Calculations on MgCdSi2Sb2As2 [C2] with HSE06 yield a highest Gamma-point phonon wavenumber of the calculated cell of 372.4 1/cm and a mixing enthalpy with respect to I-4 MgCdSi2As4 and I-4 MgCdSi2Sb4 of 25.42 meV per atom.
Calculations on ordered Mg0.25Cd0.25Zn0.5 [I4/mmm] with HSE12 yield a calculated band-gap energy of 0.00 eV.
With optPBE-vdW, we obtain for CuRh3 [I4/mmm] an E_form of 0.03 eV/atom.
Calculations on Cd4HgSeTe4 [I-4m2] with SOGGA (remark: doubtful: the gap is so narrow that the bands may be inverted) yield a hole effective mass (harmonic mean over directions) of 0.074 m_0.
With PET-OMAD-S (machine-learned potential), we obtain for NbSiP [P4/nmm] (+3% [001]/[110] shear strain) an energy difference ΔE with respect to the unstrained lattice of 3.707 meV per atom and a tangential stress of 2.463 GPa.
With r²SCAN+D3(BJ), we obtain for Ta2Se [P4/nmm] a lattice parameter along the a axis of 3.364 Å, a c lattice constant of 9.903 Å, a density of 13.06 g/cm³ and a mean nearest-neighbour distance of 2.717 Å. When it is measured, a = 3.375, c = 9.832 Å.
Calculations on Mg2SiSeS3 [P1] with PBEsol yield a lowest zone-center optical phonon frequency (negative if imaginary) of 95.24 1/cm.
Calculations on Ca2BiSbO6 [C2/m] with HLE17 (remark: doubtful) yield a hole effective mass (harmonic mean over directions) of 1.541 m_0.
With r²SCAN, we obtain for Sr2SiF8 [C2/m] a lattice parameter along the a axis of 9.675 Å, a unit cell dimension b of 7.338 Å, a c lattice constant of 4.643 Å, a density of 3.800 g/cm³, a mean nearest-neighbour distance of 1.945 Å and a conventional-cell β of 109.6 deg.
Calculations on Ca4TaNbN6 [C2] with SevenNet-l3i5 (machine-learned potential) yield a V/N of 13.3 A^3/atom.
With r²SCAN, we obtain for InGa2AsSb2 [P3m1] (biaxially strained by -1.5% in the (10-10) plane) (remark: without LO-TO splitting) a highest phonon wavenumber at q = 0 (without LO–TO splitting) of 228 1/cm.
With PET-MAD-S 1.6 (machine-learned potential), we obtain for Zr5Mo [Cmmm] (remark: without LO-TO splitting) a highest phonon wavenumber at q = 0 (without LO–TO splitting) of 185 1/cm.